DFT results

* zinc-blende indium monophosphide in F-43m, No. 216: r²SCAN+rVV10 elastic shear modulus 34 GPa, Young's modulus 88 GPa; vs experiment: shear modulus 34.3 GPa (isotropic average of measured elastic constants), Young's modulus 93.8 GPa (zincblende, isotropic polycrystal average)
* SnTe5 in P2/m: r²SCAN+rVV10 calculated VBM–CBM gap 0.0 eV
* tetragonal MgFeP in P4/nmm, No. 129: Meep, on r²SCAN image contrast of the mask's dense lines 95.1 %, mask ΔBF between two pitches 6.5 nm
* orthorhombic La2Cu2Tl in Cmmm, No. 65: PBEsol theoretical density 8.58 g/cm³, energy above the convex hull of competing phases 3 meV/atom, D(EF) 0.87 per eV per atom
* ZnFeCrO4 spinel in Imma, No. 74: r2SCAN fraction of the positive contribution to thermal expansion canceled by modes with negative Grüneisen parameters at 300 K (r2SCAN) 5 %, αV/3 at 300 K (r2SCAN, full QHA) 5.5 10⁻⁶/K, thermoelastic relaxation strength at 300 K (r2SCAN) 4.95 parts per thousand
* rhombohedral La2ZnMnO6(0001) in R-3, No. 148: r2SCAN γ_surf 1.4 J/m2
* orthorhombic Nb3GeC in Cmcm, No. 63: r2SCAN intrinsic (phonon-limited) resistivity along the easy transport direction at 300 K 27.94 μΩ cm
* monoclinic In2Sn5Bi2 in C2/m, No. 12: r²SCAN+rVV10 plasma frequency anisotropy ωp,mid/ωp,max along the principal axes 0.88, solar absorption efficiency of a flat surface 17 %, visible light transmittance of a film 200 nm thick 0.00 %, −Re(ε)/Im(ε) at a wavelength of 555 nm 1.12, optical reflectance for 555 nm light 80 %, polarization contrast in reflectance at 555 nm 7 points
* Sn2SeS in P21/m, temperature: 300: r²SCAN+rVV10 maximum directional lattice thermal conductivity at 300 K from the Boltzmann transport equation with r2SCAN 2.99 W/m·K, mean κ_lat at 300 K with no phonon–isotope scattering (r2SCAN phonon BTE) 1.77 W/m·K, r2SCAN BTE 4ph share of heat-carrying phonon scattering at T = 300 K 13.0 %, phonon MFP at 50% of cumulative κL at 300 K from the Boltzmann transport equation with r2SCAN 11.2 nm, r2SCAN phonon thermal conductivity in the a direction at 300 K from Boltzmann transport theory 1.31 W/m·K, r2SCAN lattice thermal conductivity κL in the b direction at 300 K from the phonon Boltzmann equation 2.99 W/m·K
* monoclinic Mn3Pt7(001) in C2/m, No. 12: r2SCAN E_vac − EF 4.8 eV
* YMg12 in I4/mmm: r2SCAN calculated VBM–CBM gap 0.0 eV
* monoclinic CaTeO3 (calcium tellurite) in P21, No. 4: r²SCAN+rVV10 bulk modulus B 35 GPa